Simulation summary

Formula; Symmetry; System; experiment; Method; Remark; Result
hexagonal Zr6NiTe2; P-62m; -; -; DFT-PBEsol; -; density of states within about 0.2 eV of the Fermi level 0.586 states/eV per atom
cubic potassium hexachlorostannate (K2SnCl6); Fm-3m; under uniaxial strain of +2.4% in the [110] direction, other dimensions fixed; -; DFT (LDA); -; theoretical band gap 2.08 eV
orthorhombic Mg3Cd3Zn2O8; Pmm2; -1.5% (001) biaxial strain; -; MACE-MPA-0 (machine-learned potential); -; volume 11.1 Å³/atom
cubic HfCoSi; F-43m; -0.75% (110) biaxial strain; -; DFT-PBEsol; -; "density 9.493 g/cm³; mean distance to the nearest neighbour 2.458 Å; shortest distance from Co to its first shell of neighbours 2.453 Å; longest distance from Co to its first shell of neighbours 2.488 Å; strain normal to the (110) plane 0.855 %"
CuPt-ordered InGaAs2; R3m; -; -; DFT-r2SCAN; without LO-TO splitting; highest zone-center phonon frequency 248 cm-1
S; C2/m; -; -; PW91; -; "density of states within about 0.2 eV of the Fermi level 0.284 states/eV per atom; mean Fermi velocity 5.435 10⁵ m/s"
tetragonal Fe5Co3Pd2; P4/mmm; -; -; DFT-r2SCAN; -; "density of states within about 0.2 eV of the Fermi level 0.461 states/eV per atom; spin polarisation near the Fermi level -49.97 %; largest spin moment on one atom 3.049 μB"
MoSSe; -; sheet, +1% biaxial strain in its plane; -; DFT-PBEsol; -; "energy relative to the unstrained cell 2.527 meV/atom; mean in-plane stress, positive in tension 1.507 N/m"
tetragonal BaAl2TiO6; I-42m; -; -; DFT-r2SCAN; -; hole mass (harmonic mean over directions) 1.185 m_e
orthorhombic hafnium monosilicide (HfSi); Cmmm; -; HfSi (Pnma): volume 16.97 Å³/atom (diffraction); PET-OMAD-S (machine-learned potential); -; volume 17.2 Å³/atom
monoclinic Ni5Se8; C2/m; -; -; DFT-PBE; -; formation energy -0.28 eV/atom
orthorhombic InGa2Sb2As; Imm2; -; -; DFT-PBEsol; -; "density 5.567 g/cm³; mean distance to the nearest neighbour 2.603 Å; lattice constant a 4.306 Å; lattice constant b 4.326 Å; lattice constant c 18.34 Å; mean distance from the Sb site to its 4 nearest neighbours 2.676 Å"
monoclinic Ag6GeCrS8; Pm; -; -; DFT-PBE; doubtful: it includes the strain energy of another functional's geometry; formation energy -0.20 eV/atom
AuBeSb; P63mc; -; -; PBEsol+D3(BJ); -; formation energy 0.10 eV/atom
cubic manganese nickel nitride (Mn3NiN); Pm-3m; ε_[001] = +1.5%, uniaxial; -; DFT-PBEsol; -; "density 7.546 g/cm³; mean distance to the nearest neighbour 2.019 Å; shortest distance from Mn to its first shell of neighbours 1.858 Å; longest distance from Mn to its first shell of neighbours 1.893 Å; mean transverse strain -0.352 %"
hexagonal YAgO2; P-6m2; relaxed from P3m1; -; LAK; doubtful: it includes the strain energy of another functional's geometry; energy relative to the P-6m2 structure 0.03 meV/atom
Hg3Zn5Se8; P3m1; -; -; PET-OMat-S (machine-learned potential); -; volume 26.2 Å³/atom
trigonal B2NSb; P3m1; -; -; DFT (LDA); -; theoretical band gap 0.00 eV
rhombohedral LiErSe2; R-3m; -1.2% (0001) biaxial strain; -; HSEsol; -; net magnetic moment 0.75 μB/atom
LaGaO3; I4/mcm; -; LaGaO3 (orthorhombic perovskite, Pnma): band gap 4.4 eV; DFT-HSE06; -; theoretical smallest direct gap 5.100 eV
cubic InC; Fm-3m; -; -; DFT-PBEsol; without LO-TO splitting; highest zone-center phonon frequency 356 cm-1
monoclinic In6Te7; P21/m; -; -; DFT-PBEsol; -; formation energy -0.24 eV/atom
monoclinic ordered Ge0.5Si0.5O2; P21; +2% (001) biaxial strain; -; DFT (LDA); -; "longest distance from O to its first shell of neighbours 1.744 Å; strain normal to the (001) plane -0.108 %"
hexagonal ordered Hf0.5Ti0.5N; P-6m2; -; -; DFT-r2SCAN; doubtful; mean Fermi velocity 4.028 10⁵ m/s
hexagonal Pd2Co2GeSi; P-6m2; lattice fixed to that of Pd2Ir2GeSi; -; DFT-PBEsol; -; "density of states within about 0.2 eV of the Fermi level 0.876 states/eV per atom; spin polarisation near the Fermi level -48.10 %; largest spin moment on one atom 1.186 μB"
orthorhombic Ag5AuSn2; Amm2; -; -; DFT-PBEsol; -; formation energy -0.06 eV/atom
monoclinic TiTaNbN3; C2/c; -; -; PET-MAD-S 1.6 (machine-learned potential); -; volume 10.3 Å³/atom
trigonal HfNbAlC; P-3m1; -; -; DFT-r2SCAN; -; "lattice constant a 3.180 Å; lattice constant c 14.14 Å; density 8.327 g/cm³; mean distance to the nearest neighbour 2.384 Å"
chalcopyrite silver gallium selenide; I-42d; -3.6% (001) biaxial strain; unstrained AgGaSe2 (chalcopyrite, I-42d): band gap 1.74 eV (direct); DFT (LDA); -; theoretical smallest direct gap 0.356 eV
trigonal Mg4Sn3SiP8; P3m1; -; -; PET-OMat-S (machine-learned potential); -; lowest optical phonon at the zone centre (negative if imaginary) 45.63 cm⁻¹
Janus SnSSe; P3m1; +1.2% biaxial strain in the (0001) plane; -; r2SCAN+D3(BJ); -; mean electronic relative permittivity 9.163
cubic perovskite AlBiO3; -; at p = 10 GPa; -; PBEsol+D3; -; mean electron effective mass 0.18 m_e